With DFT-PBEsol, we obtain for rock-salt zirconium(III) nitride in No. 225 (at a pressure of 2.5 GPa) (remark: without LO-TO splitting) a top optical phonon of 509 cm-1.
Calculations on Ba$_2$SrSn$_3$O$_9$ in No. 164 with rigid-ion Morse (force field) (remark: without LO-TO splitting) yield a top optical phonon of 808 cm-1.
Calculations on MoP in P-6m2 with DFT (LDA) (remark: without LO-TO splitting) yield a top optical phonon of 422 cm-1. In experiments on it, the highest zone-centre phonon is 409 cm⁻¹ (single crystal, Raman at room temperature).
With PET-MAD-S 1.6 (machine-learned potential), we obtain for trirutile lithium hexafluorotitanate (-1.5% (001) biaxial strain) (remark: without LO-TO splitting) a top optical phonon of 701 cm-1.